Simulation summary

Q: What does r2SCAN+rVV10 give for PbSiOSe<sub>2</sub> (P2<sub>1</sub>2<sub>1</sub>2<sub>1</sub>, #19)?
A: The conduction-band effective mass is 0.49 m_0.

Q: What does DFT-LDA give for ZnP<sub>2</sub> (R3m, #160) (-0.5% biaxial strain parallel to (11-20))?
A: The volume is 14.9 Å3/atom.
When unstrained ZnP2 (P41212) is measured, the volume is 19.99 Å³/atom (diffraction).

Q: What does r²SCAN give for SrP<sub>6</sub> (Fddd, #70)?
A: The volume is 21.0 Å3/atom.

Task: estimate the r²SCAN result for parkerite-type Pd<sub>3</sub>Bi<sub>2</sub>Se<sub>2</sub> (uniaxial strain ∥ [001]: +1.5%, transverse dimensions constant).
Answer: density of states within about 0.4 eV of the Fermi energy 0.309 states/eV per atom, energy difference ΔE with respect to the unstrained lattice 1.305 meV/atom and applied uniaxial stress (σ > 0 for tension) 1.270 GPa